DFT results

At the PBEsol level, SnErO (space group P4/nmm) shows a magnetic moment of 0.92 μ_B/atom.

According to SevenNet-0+D3(BJ) (machine-learned potential), C5H7N3O3 (space group P21/c) has a lowest zone-center optical phonon frequency (negative if imaginary) of 27.83 1/cm.

According to HSE06, Sn2Si4GeC (space group Pm) has a density of states N(E) averaged over approximately EF ± 0.2 eV of 0.035 states/eV per atom.

At the SevenNet-0 (machine-learned potential) level, Ru3Re (space group P63/mmc) shows a bulk elastic modulus of 326 GPa.

According to PET-OMat-S (machine-learned potential), SnAu6Sr2 (space group C2/m) has a lowest zone-center optical phonon frequency (negative if imaginary) of 39.59 1/cm.

At the r²SCAN+D3(BJ) level, 2H β-GaSe (-2% uniaxial deformation along [11-20]) shows a volume per atom of 24.2 Å³ per atom. In experiments on unstrained GaSe (P63/mmc), the volume is 24.24 Å³/atom (diffraction).

At the vdW-DF3-opt1 level, NbF4 (space group I4/mmm) shows a density of states N(E) averaged over approximately EF ± 0.2 eV of 0.660 states/eV per atom.

According to LDA, W2Fe3As (space group P63/mmc) (remark: doubtful: it includes the strain energy of another functional's geometry) has an E_f of -0.11 eV atom⁻¹.